According to r2SCAN+D3(BJ), trifluorosilane (space group Cmc2_1, No. 36) (under 6 GPa) has a calculated direct band gap of 9.084 eV.

At the HSE06 level, Mg5ZnO6 (magnesium zinc oxide) (space group R32, No. 155) (+0.5% biaxial strain parallel to (0001)) shows a calculated direct band gap of 4.390 eV.

At the rVV10 level, LiGaSSe (space group Cm, No. 8) shows a calculated direct band gap of 0.656 eV.

According to rMGGAC, LiBSe2 (space group I-42d, No. 122) (under 1.5 GPa) has a calculated direct band gap of 2.735 eV.

At the DD-PBE0 level, Ga3AlN4 (gallium aluminum nitride) (space group Amm2, No. 38) (under uniaxial strain of +3% in the [001] direction, other dimensions fixed) shows a calculated direct band gap of 3.328 eV. In experiments on Ga3AlN4 (alloy, P63mc), the band gap is 3.95 eV (film, 106 nm, 300 K, spectroscopic ellipsometry).

At the optPBE-vdW level, Al2PAs (space group P-4m2, No. 115) (-2.4% axial strain in the [001] direction) shows a calculated direct band gap of 1.462 eV.

At the GW (G0W0@HSE06) level, InAlAsSb (space group Pmm2) (-3.6% biaxial strain in the (100) plane) shows a calculated direct band gap of 1.177 eV.

According to r2SCAN+D3(BJ)-ATM, trichloroborane (space group P6_3/m, No. 176) has a calculated direct band gap of 5.396 eV.

At the optB88-vdW level, Sr4CdHgAs4 (space group Cm) (-1% biaxial strain in the (001) plane) shows a calculated direct band gap of 0.218 eV.

According to DD-RSH-CAM, Ag7TaO6 (silver tantalum oxide) (space group R3, No. 146) has a calculated direct band gap of 2.307 eV.

According to HISS, Cd4S3Se (space group I4/mmm, No. 139) has a calculated direct band gap of 2.229 eV.

According to HSE06, Mg3Zn5S5Se3 (space group P3m1, No. 156) has a calculated direct band gap of 2.639 eV.

According to r2SCANh, AgAuS (space group P21/m) (-1% biaxial strain in the (100) plane) has a calculated direct band gap of 0.939 eV.

At the PBEsol level, Ba2SSe (space group R-3m, No. 166) shows a calculated direct band gap of 2.049 eV.

At the DD-RSH-CAM level, Sn2Pb2S2TeSe (space group Pm, No. 6) (-1.2% axial strain in the [100] direction) shows a calculated direct band gap of 1.147 eV.

At the HISS+SOC level, TiPtS2Se2 (space group C2/m, No. 12) shows a calculated direct band gap of 1.030 eV.

According to r²SCAN, RbLiTe (rubidium lithium telluride) (space group P-6m2, No. 187) has a calculated direct band gap of 2.521 eV.

At the HSE06 level, RbAgS (rubidium silver sulfide) (space group P-6m2, No. 187) shows a calculated direct band gap of 1.376 eV.

At the HSEsol level, SnB2TiS6 (space group R-3, No. 148) (+1% biaxial strain parallel to (0001)) shows a calculated direct band gap of 1.008 eV, a strain energy of 1.426 meV/atom and a half-trace of the in-plane stress tensor (compression negative) of 1.181 GPa.

At the r2SCAN+rVV10 level, PtPbF6 (platinum lead fluoride) (space group R-3, No. 148) shows a calculated direct band gap of 2.964 eV.

At the evGW0@r2SCAN level, fergusonite YNbO4 (space group C2/c) shows a calculated direct band gap of 5.877 eV. Experiment gives it an optical gap of 4.3 eV (luminescence excitation spectrum).

At the vdW-DF3-opt1 level, wurtzite zinc telluride (space group P6_3mc, No. 186) (+1.2% biaxial strain parallel to (10-10)) shows a calculated direct band gap of 1.035 eV. As measured, ZnTe (P63mc) has a band gap of 2.3 eV (nanostructure, micro-photoluminescence of single nanowires at room temperature).

According to HSE06, Na2PbBr4 (sodium lead bromide) (space group Cmmm, No. 65) has a calculated direct band gap of 4.276 eV.

According to HSE06, Sr3PbO4 (space group Pm-3m) has a calculated direct band gap of 2.171 eV and a harmonic average of the effective mass of holes over crystal directions of 0.175 m0.

At the PBE0 level, SnSiGe2 (space group P-4m2, No. 115) (-0.75% biaxial strain parallel to (001)) shows a calculated direct band gap of 1.439 eV.

At the r2SCAN+D4 level, hexagonal InGaO3 (space group P6_3/mmc, No. 194) shows a calculated direct band gap of 2.522 eV. Experiment gives InGaO3 (β-Ga2O3 type, C2/m) a band gap of 3.3 eV (approximate).

At the HSE06 level, Cs4LiI5 (space group R-3m) shows a calculated direct band gap of 4.558 eV.

According to rVV10, 3R-Lu2CCl2 (under 3 GPa) has a calculated direct band gap of 0.981 eV.

At the GW (G0W0@HSE06) level, hexagonal chromium disilicide shows a calculated direct band gap of 1.065 eV. As measured, CrSi2 (P6222) has a smallest direct gap of 0.67 eV (optical absorption).

At the HSE06 level, tetragonal PbTiO3 (space group P4mm) shows a calculated direct band gap of 3.878 eV.

At the HSE06 level, BaSeBr (space group Immm) shows a calculated direct band gap of 2.794 eV.

At the DSH+SOC level, PbBr3 (lead bromide) (space group C2/m, No. 12) (+1.12% [100]/[010] shear strain) shows a calculated direct band gap of 3.310 eV.